Crystal, Space group, Case, experiment, Method, Remark, Result
tetragonal Ba2TaO4, #139, -, -, G₀W₀@r2SCAN, -, band narrowing at E_F from r2SCAN to G0W0 4 %; occupied band width W_occ (G0W0 starting from r²SCAN) 1.33 eV; Fermi-level renormalisation factor Z from single-shot GW on r²SCAN 0.616
Fe3Si, P4/mmm, (102) surface, -, r2SCAN, -, γ_surf 2.09 J m⁻²
Tb3GaTe2, Immm, -, -, r2SCAN, -, bulk modulus K 62 GPa
monoclinic Cu2HgGeSe2S2, #5, -, -, HSE06, -, theoretical direct gap E_g^dir 0.82 eV; ρ_calc 5.94 g/cm³; energy relative to competing phases 10 meV/atom
rhombohedral BiSbTeSe2, #160, -, -, "strained cells' levels (r2SCAN, without spin-orbit coupling)", -, hole deformation potential 4.2 eV
orthorhombic calcium hafnate, #62, -, -, HSE06, without LO-TO splitting, highest optical phonon frequency at Γ 798 cm-1
monoclinic KNa2ErI6, #5, -, -, r2SCAN+rVV10, 4f moments left out, net spin moment 0.00 μB per atom
YNbPt6, P4/mmm, -, -, "Eliashberg theory (on r2SCAN's linear response, with PBEsol's spin-orbit correction)", -, "r2SCAN electronic specific heat coefficient γ, including any spin-orbit correction 3.66 mJ/(mol K²); anisotropic Migdal–Eliashberg critical temperature T_c (r²SCAN, SOC-corrected where applicable) 0.0 K; λ 0.10; superconducting critical temperature T_c from the isotropic Eliashberg equations 0.0 K; λ_ep⟨(ħω)²⟩ in r²SCAN, including any correction for spin–orbit coupling 28 meV²; α²F-weighted log-average phonon energy from r2SCAN, including any correction for SOC 14.8 meV"
(001)-oriented tetragonal lead bismuth niobate surface, #139, -, -, r2SCAN, perhaps lowered by a distortion, γ_surf 0.75 J m⁻²
wurtzite-derived Zn2PN3, -, -, "band gap 3.7 eV (powder, diffuse reflectance)", HSE06, -, theoretical band gap E_g 4.06 eV
trigonal BaMg2P2, #164, temperature: 300, -, PBEsol, -, "c-axis lattice thermal conductivity at 300 K (BTE, PBEsol) 4.87 W/m-K"
cubic AgAl5S8, #216, -, -, HSE06, -, theoretical direct gap E_g^dir 2.43 eV
(041)-oriented orthorhombic CaNiGa2 surface, #63, no spin, -, r2SCAN, -, work function 3.53 eV
triclinic SrV4O10, #2, -, -, "r2SCAN+U, with HSE06's ε∞", -, static dielectric constant 12.4
LiRhGeO4, Imma, -, -, r2SCAN, -, "lattice thermal conductivity along the most conductive direction at 300 K (BTE, r2SCAN) 29.63 W/m-K"
rhombohedral Ir3Te2Se6, #148, -, -, r2SCAN, -, volume 21.6 Å³/atom